{"compound": "rhombohedral Ta5Mo2", "space_group": "R-3m", "method": "PET-MAD-S 1.6 (machine-learned potential)", "average volume per atom [Å3/atom]": 17.4}
{"compound": "orthorhombic Pd3Ag4", "space_group": "Immm", "method": "DFT-PBEsol", "average volume per atom [Å3/atom]": 15.6}
{"compound": "monoclinic Sr4P2ClBr", "space_group": "P2/m", "method": "PET-OMAD-S (machine-learned potential)", "average volume per atom [Å3/atom]": 29.8}
{"compound": "rhombohedral Co3CSn", "space_group": "R-3m", "method": "DFT-PBEsol", "average volume per atom [Å3/atom]": 10.9}
{"compound": "HfTa2Ge2", "space_group": "P4/mbm", "method": "DFT-HSE06", "average volume per atom [Å3/atom]": 17.1}
{"compound": "tetragonal In3NSb2", "space_group": "I-4m2", "method": "DFT-r2SCAN", "average volume per atom [Å3/atom]": 27.3}
{"compound": "Cu3Co", "space_group": "R-3m", "method": "DFT-r2SCAN", "average volume per atom [Å3/atom]": 11.6}
{"compound": "Hf2GaC", "space_group": "Cmcm", "method": "DFT-PBEsol", "average volume per atom [Å3/atom]": 15.9}
{"compound": "hexagonal Y3RhGa3Sn2", "space_group": "P-62m", "method": "DFT-r2SCAN", "average volume per atom [Å3/atom]": 21.8}
{"compound": "Li3Bi", "space_group": "Cmcm", "method": "DFT-r2SCAN", "average volume per atom [Å3/atom]": 20.9}
{"compound": "Ge4Te3Se", "space_group": "R-3m", "method": "rVV10", "average volume per atom [Å3/atom]": 29.0}
{"compound": "orthorhombic Ba6ScAl3O12", "space_group": "Amm2", "method": "rigid-ion Morse (force field)", "average volume per atom [Å3/atom]": 15.2}
{"compound": "orthorhombic Hf3In5", "space_group": "Cmmm", "method": "DFT-PBEsol", "average volume per atom [Å3/atom]": 21.2}
{"compound": "tetragonal Ba3Lu2O5Te", "space_group": "P4/mmm", "method": "DFT-PBEsol", "average volume per atom [Å3/atom]": 19.8}
{"compound": "trigonal CsNa5Bi2", "space_group": "P3m1", "method": "DFT-HSE06", "average volume per atom [Å3/atom]": 37.5}
{"compound": "monoclinic Lu2In4C3At6", "space_group": "C2/m", "method": "r2SCAN+D3(BJ)", "average volume per atom [Å3/atom]": 26.5}
{"compound": "monoclinic Be2Cd2SnPb3As8", "space_group": "C2", "method": "PET-OMAD-S (machine-learned potential)", "average volume per atom [Å3/atom]": 25.7}
{"compound": "ZrPbO4", "space_group": "I41/a", "method": "MACE-MPA-0 (machine-learned potential)", "average volume per atom [Å3/atom]": 12.7}
{"compound": "monoclinic Ga8Te5S3", "space_group": "Pm", "method": "PET-OMAD-S+D3(BJ) (machine-learned potential)", "average volume per atom [Å3/atom]": 25.2}
{"compound": "tetragonal GaAs", "space_group": "P42/mnm", "experiment": "GaAs (F-43m): volume 22.59 Å³/atom (diffraction)", "method": "DFT-HSE06", "average volume per atom [Å3/atom]": 24.2}
{"compound": "tetragonal Zr4CuGa", "space_group": "P4/mcc", "method": "PET-OMat-S (machine-learned potential)", "average volume per atom [Å3/atom]": 19.8}
{"compound": "orthorhombic CsK2Au2", "space_group": "Cmc21", "method": "PET-MAD-S 1.6 (machine-learned potential)", "average volume per atom [Å3/atom]": 38.8}
{"compound": "orthorhombic BeHgS2", "space_group": "Pmn21", "method": "DFT-r2SCAN", "average volume per atom [Å3/atom]": 19.4}
{"compound": "MgCd3Se2Te2", "space_group": "Cm", "method": "PET-OMat-S (machine-learned potential)", "average volume per atom [Å3/atom]": 32.2}
{"compound": "hexagonal Cu2Sn3", "space_group": "P63/mmc", "method": "MACE-MPA-0 (machine-learned potential)", "average volume per atom [Å3/atom]": 21.5}
{"compound": "orthorhombic Ba8Cu3Au3Zn2", "space_group": "Fmm2", "method": "DFT-r2SCAN", "average volume per atom [Å3/atom]": 34.0}
{"compound": "triclinic NaPSe3", "space_group": "P-1", "method": "PET-OMat-S+D3(BJ) (machine-learned potential)", "average volume per atom [Å3/atom]": 24.6}
{"compound": "Cd4HgSe5", "space_group": "R3m", "method": "DFT-PBEsol", "average volume per atom [Å3/atom]": 28.4}
{"compound": "orthorhombic Ag3Cu2Pt2", "space_group": "Fmmm", "method": "EAM (force field)", "remark": "doubtful: it relaxed to a cell whose proportions differ from the given one's by over 8%", "average volume per atom [Å3/atom]": 14.6}
{"compound": "La3RhAu", "space_group": "Cmcm", "method": "DFT-PBEsol", "average volume per atom [Å3/atom]": 28.6}
{"compound": "hexagonal Pb6SeS5", "space_group": "P-62m", "method": "DFT-HSE06", "average volume per atom [Å3/atom]": 27.4}
{"compound": "tetragonal TiVSn", "space_group": "I4/mmm", "method": "DFT-r2SCAN", "average volume per atom [Å3/atom]": 17.7}